| Compound | Space group | System | Theory | Remark | Result | experiment |
|---|---|---|---|---|---|---|
| CeTeCl | - | (001) film, about 8 Å thick, with Se for the outermost Te | LDA (VWN) | - | net moment 0.33 μB/atom | - |
| Li6Sn2SiF18 | P3 | - | r2SCAN+D3(BJ) | - | energy of mixing from Li2SnF6 and Li2SiF6 in the P321 structure 6.235 meV/atom | - |
| RuH | Fm-3m | Mn-for-Ru substitution, 1 of 16 replaced | MACE-MPA-0 (machine-learned potential) | - | substitution energy -0.56 eV | - |
| CuSiP2 | I-42d | - | r2SCAN | - | lattice constant a 5.258 Å; lattice constant c 10.26 Å; density 3.597 g/cm³; mean distance to the nearest neighbour 2.256 Å; mean distance from Cu to its 4 nearest neighbours 2.254 Å | - |
| Ti5CN4 | I4/mmm | - | r2SCAN+rVV10 | - | energy of formation -1.86 eV/atom | - |
| ScBiO4(001) slab | P2/c | 8.0 Å thick layer | MACE-MPA-0+D3(BJ) (machine-learned potential) | - | surface energy 1.28 J/m2 | - |
| Ti2ZnGa | P4/mmm | Sn-for-Ga substitution, 1 of 8 replaced | r2SCAN+SOC | - | density of states within about 0.4 eV of the Fermi level 0.800 states/eV per atom | - |
| Sr7In3O2 | P2/m | Sn substituting for In (next to 2 In and 10 Sr), 1 in 6 | MS-B86bl | - | density of states within about 0.4 eV of the Fermi level 0.336 states/eV per atom | - |
| ordered InSe0.75S0.25 | - | sheet | PBEsol | doubtful | electron affinity 4.44 eV | - |
| hexagonal Ni3Sn | - | Sb-for-Sn substitution, 1 of 6 replaced | PBEsol | - | density of states within about 0.4 eV of the Fermi level 0.806 states/eV per atom | - |
| FeAsSe | P21/c | (010) surface, 8.7 Å film | PBEsol | - | calculated band gap 0.00 eV | bulk FeAsSe (P21/c): band gap 0.6 eV (Arrhenius slope of resistivity) |
| TaO2(001) slab | P2_1/c | 5.1 Å thick layer | r2SCAN+rVV10 | - | surface energy 1.31 J/m2 | - |
| ZrSSe | Pmn21 | sheet, 2 layers | rVV10 | - | hole mass (harmonic mean over directions) 0.223 m_e | - |
| Heusler GdPd2In(110) slab | - | 4.8 Å thick layer | HSE06 | doubtful | density of states within about 0.2 eV of the Fermi level 0.342 states/eV per atom | - |
| Zn2SiO4 phase II | - | Cr-for-Si substitution, 1 of 4 replaced | HSE06 | - | substitution energy 3.59 eV | - |
| In3Al2Sb5 | Cm | - | r2SCAN | - | lattice constant a 7.840 Å; lattice constant b 4.527 Å; lattice constant c 18.67 Å | - |
| Li2AgMnCl6 | P1 | Se substituting for Cl (site 5 of 6), 16.7% Se | PBEsol | - | net spin moment of the cell 3 μB; largest spin moment on one atom 2.899 μB | - |
| NbW3Mo8(010) slab | Cmmm | 14.1 Å thick layer | BEEF-vdW | doubtful: it includes the strain energy of another functional's geometry | surface energy 3.53 J/m2 | - |
| NaYTl2Cl6(11-20) slab | R-3 | 7.5 Å thick layer | HISS | - | calculated smallest direct gap 5.518 eV | - |
| Au5Cu(10-10) slab | P-62m | 4.2 Å thick layer | WC | - | density of states within about 0.2 eV of the Fermi level 0.257 states/eV per atom | - |
| CrB-type ZrSi | - | - | r2SCAN | - | lattice constant a 3.770 Å; lattice constant b 9.944 Å; lattice constant c 3.760 Å | a = 3.764, b = 9.917, c = 3.748 Å (diffraction, on the paper's own axes) |
| Ta5W4Al(101) slab | P4/mmm | 9.6 Å thick layer | PBEsol | - | work function 4.07 eV | - |
| NpI3 | Cmcm | sheet, 1L nanosheet | r2SCAN+D3(BJ) | - | net moment 1.00 μB/atom | - |
| Ga2BiSbO8 | Cmmm | neutral Ga-on-Bi antisite, periodic cell with 48 atoms | r2SCAN+D4 | - | net spin moment of the cell 1.999 μB; largest spin moment on one atom 0.688 μB | - |